Computed values

With DFT-HSE06, we obtain for Cd1 O6 Sc2 Sn1 [#146] (+1% [0001] uniaxial strain, lateral dimensions fixed) a computed band gap of 4.22 eV.

With vdW-DF3-opt1, we obtain for Nb2Mo3N5 [P-6m2] a computed band gap of 0.00 eV.

With DFT (LDA), we obtain for CoCr2Se4 [C2/m] (remark: doubtful) a computed band gap of 0.00 eV.

Calculations on C2H4N2Se2 [#14] (at the lattice parameters of C2H4N2S2) with PBEsol+D3 yield a computed band gap of 1.61 eV.

Calculations on Co3 Y4 Zn1 [#25] ((010) plane strained biaxially by +1%, remaining dimensions unchanged) with PBEsol+DMFT yield a computed band gap of 0.00 eV.

Calculations on C6H14Cl4CoN2 [#14] with B1WC yield a computed band gap of 3.84 eV.

With DFT-HSE06, we obtain for copper(I) tetracyanoborate [#215] a computed band gap of 4.81 eV.

With HSEsol+SOC, we obtain for Nb2 Ni1 V1 [#40] (-1.6% uniaxial deformation along [010]) a computed band gap of 0.00 eV.

Calculations on La4 Pt1 S2 Se1 [#74] (Imma atomic arrangement with 62% mixed pairs) with HISS+SOC yield a computed band gap of 0.00 eV.

Calculations on c-trihafnium tetranitride with GW (G₀W₀@PBEsol) yield a computed band gap of 1.70 eV. Measurements on Hf3N4 (I-43d) find a band gap of 1.8 eV (at an unstated temperature, by x-ray absorption and emission).

With HSE12s, we obtain for Pb1 Sr1 Te4 Zn2 [#10] (remark: doubtful: so small a gap may close between the k-points) a computed band gap of 0.04 eV.

Calculations on Br1 Cl2 Cu3 Te6 [#1] (at the lattice parameters of Au3Te6BrCl2) with MN12-SX yield a computed band gap of 0.00 eV.